Measurements on LiCl (Fm-3m) find a band gap of 9.4 eV. LiCl [P63/mmc] was studied in WC, where its theoretical VBM–CBM gap equals 5.99 eV.
Ge3Si [P-4m2] (-3% biaxial strain in the (100) plane) was studied in Tersoff (force field) (remark: without LO-TO splitting), where its top zone-centre optical mode equals 460 1/cm.
orthorhombic ordered Hf0.25Zr0.5Ti0.25O2 [No. 65] (biaxially strained by -3% in the (001) plane, cell otherwise fixed) was studied in PBE, where its theoretical VBM–CBM gap equals 2.68 eV.
Within LDA, monoclinic TiPtSe4 [No. 10] (remark: doubtful: it includes the strain energy of another functional's geometry) is found to have a ΔHf of -0.65 eV/atom.
Experimentally, MnNi3 (Pm-3m) has a volume of 11.60 Å³/atom (diffraction). Within PBEsol, Cu3Au-type MnNi3 is found to have an atomic volume of 10.8 Å³ per atom.
Within PBEsol, CoSi [Fm-3m] is found to have a N(E) within ~0.2 eV of EF of 0.716 states/eV per atom and an energy difference ΔE with respect to the P213 phase of 760.8 meV atom⁻¹.
orthorhombic ordered Cd0.5Hg0.5Se [No. 31] was studied in r2SCAN, where its VRH shear modulus G equals 14.26 GPa, its E_Hill equals 39.12 GPa, its polycrystalline Poisson's ratio ν (Hill average) equals 0.372, its polycrystalline longitudinal sound velocity equals 3.236 km/s, its polycrystalline transverse sound velocity equals 1.462 km/s and its Debye temperature from elastic wave velocities equals 159.2 K.
rhombohedral CuPb4Se4S4 [No. 160] was studied in PBE+D3(BJ) (remark: doubtful: it includes the strain energy of another functional's geometry), where its ΔHf equals -0.12 eV/atom.
CdAg [Pm-3m] (on the lattice of MgAg) was studied in PBE, where its elastic constant C44 equals 55.97 GPa and its polycrystalline Poisson's ratio ν (Hill average) equals 0.393.
trigonal ordered CuIn0.5Ga0.5O2 [No. 164] was studied in r2SCAN, where its atomic volume equals 12.3 Å³ per atom.
Within LDA, a freestanding sheet of GeCrTe3 (under an in-plane biaxial strain of +1.6%) is found to have a valence band maximum below the vacuum level of 5.26 eV.
In the lab, unstrained SiC (6H, P63mc) shows an electron mass of 0.61 m_e. moissanite-6H (SiC) (biaxially strained by +4.5% in the (0001) plane, cell otherwise fixed) was studied in GLLB-SC, where its me* equals 0.42 m₀.
orthorhombic PbZrO3 [No. 38] was studied in PBE, where its me* equals 0.36 m₀.
orthorhombic GeSi11 [No. 25] was studied in PBEsol, where its ΔHf equals 0.01 eV/atom.
rhombohedral SiMoN2 [No. 166] was studied in PBE, where its N(E) within ~0.2 eV of EF equals 0.320 states/eV per atom and its avg. Fermi velocity vF equals 5.687 10⁵ m/s.
orthorhombic La2ScTa [No. 25] (at the lattice parameters of La2ScV) was studied in PBE+rVV10L, where its N(E) within ~0.2 eV of EF equals 1.447 states/eV per atom and its avg. Fermi velocity vF equals 2.308 10⁵ m/s.
AsTaO4 [Cmmm] (on the lattice of SbTaO4) was studied in PBE, where its average nearest-neighbor distance equals 2.076 angstrom and its As-site bond length averaged over the 6 nearest neighbours equals 2.254 angstrom.
Within PBEsol, tetragonal Sr3Ti2SnO9 [No. 123] is found to have a ΔHf of -2.93 eV/atom.
In the lab, Si (P63/mmc) shows a highest zone-centre phonon of 516 cm⁻¹ (4-layer polytype, powder, Raman at room temperature). hexagonal diamond Si [P63/mmc] was studied in GFN1-xTB (tight binding) (remark: without LO-TO splitting), where its top zone-centre optical mode equals 439 1/cm.
V5B2Si T2 phase (ε_biax = -2% in the (001) plane) was studied in AM05, where its N(E) within ~0.4 eV of EF equals 0.442 states/eV per atom, its ΔE vs. the undeformed cell equals 15.60 meV atom⁻¹ and its mean in-plane stress (negative in compression) equals -11.81 GPa.
monoclinic ordered Hf0.5Ti0.5VO4 [No. 3] (ε_biax = +0.8% in the (001) plane) was studied in PBE, where its net magnetic moment μ equals 0.17 Bohr magnetons per atom.
Within PBEsol, tetragonal CoPdNi2 [No. 119] (at the lattice parameters of PtPdNi2) is found to have a theoretical VBM–CBM gap of 0.00 eV.
Within r2SCAN, trigonal Lu2YSc3O9 [No. 156] (biaxially strained by +3% in the (0001) plane, cell otherwise fixed) is found to have a me* of 1.44 m₀.
Within PBE, a freestanding sheet of SnMgO2 is found to have a cell parameter a of 3.934 angstrom, an average nearest-neighbor distance of 2.065 angstrom, a vertical distance between the top and bottom atoms of 1.474 angstrom, a shortest Sn–neighbor distance in the first coordination shell of 2.261 angstrom and a maximum distance from Sn to its first-shell neighbors of 2.261 angstrom.